[r²SCAN+D3(BJ)] Cl6 N1 S2 Sb1 (Immm), at 8 GPa: V/N = 20 Å³/atom [expt.: Cl6 N1 S2 Sb1 (Immm) at ambient pressure: volume 26.22 Å³/atom (diffraction)]
[DFT-HSE06] Sr4CaCd (P4/mmm): bulk modulus B0 = 15 GPa
[DFT-HSE06] Ga1 In3 S3 Te1 (Pm), -0.5% biaxial strain in the (001) plane: theoretical lowest direct band-gap energy E_dir = 1.966 eV
[TM] Ge2 Mn1 (P4/mmm), no spin: near-Fermi-level density of states (DOS, window half-width ≈ 0.4 eV) = 0.796 states/eV per atom
[MGGAC] Ca5 Se6 Sr1 (C2/m) (remark: doubtful): conduction-band effective mass = 0.41 m_0
[OFR2] Cr1 Cs1 S7 Sb2 (C2): total magnetic moment per atom = 0.3 μB per atom
[DFT-r2SCAN] LaCmBr3Cl3 (P-6), +3% uniaxial strain along [11-20]: total magnetic moment per atom = 0.9 μB per atom
[HSE06+D3(BJ)] Hf1 Sn1 Ta1 Te6 (P3m1), +3% uniaxial strain along [11-20], other dimensions held: theoretical bandgap energy = 0.0 eV
[DFT-PBEsol] VWHf2C4 (R-3m): formation enthalpy = -0.6 eV per atom
[DFT-r2SCAN] Al1 Ga1 N2 Ti4 (P-6m2): formation enthalpy = -1.3 eV per atom
[DFT-HSE06] Ge1 Hf3 Sn2 (P3m1) (remark: doubtful: it includes the strain energy of another functional's geometry): formation enthalpy = 0.5 eV per atom
[DFT-PBEsol] Fe2NiB (I-4), +1.5% uniaxial strain along [100]: near-Fermi-level density of states (DOS, window half-width ≈ 0.4 eV) = 0.931 states/eV per atom, spin polarization near EF = -17.07 %, maximum local spin moment = 1.877 μ_B, ΔE vs. the undeformed cell = 0.558 meV atom⁻¹, uniaxial stress σ (positive in tension) = 1.398 GPa
[RPA@r²SCAN] As2 Pb2 Sr1 (P-3m1): formation enthalpy = -0.4 eV per atom
[HISS+SOC] Au1 In1 Sn1 (C2/m): theoretical bandgap energy = 0.0 eV
[SCAN+rVV10] Ir2 Np1 (R-3m) (remark: doubtful: it includes the strain energy of another functional's geometry): formation enthalpy = -0.4 eV per atom
[DFT-r2SCAN] IrAgCoCu (P3m1): total magnetic moment per atom = 0.7 μB per atom
[vdW-DF-cx] urea phase IV (CH4N2O): theoretical lowest direct band-gap energy E_dir = 5.447 eV
[DFT-PBEsol] Fe3 Mo1 Nb2 (R-3m): lowest optical phonon frequency at Γ (imaginary shown as negative) = 99.71 cm-1
[DFT-r2SCAN] Hf1 Ta1 Zr1 (P4/nmm): formation enthalpy = 0.2 eV per atom
[r²SCAN+D3(BJ)] Ga1 In3 Se3 Te1 (R3m): harmonic mean of the directional hole effective masses = 0.200 m_0
[DFT (LDA)] Cu2 Pt1 (P-3m1): elastic-constant Debye temperature TD = 353.6 K
[OFR2] cubic manganese(III) oxide: formation enthalpy = -1.8 eV per atom [expt.: formation enthalpy -959 kJ/mol, or -1.988 eV/atom (cubic)]
[DFT-HSE06] ordered W0.75Mo0.25O3 (I4mm) (remark: doubtful): harmonic mean of the directional hole effective masses = 1.516 m_0
[MS-PBEl] Ga2 Hf1 Hg1 (P4/mmm): formation enthalpy = -0.3 eV per atom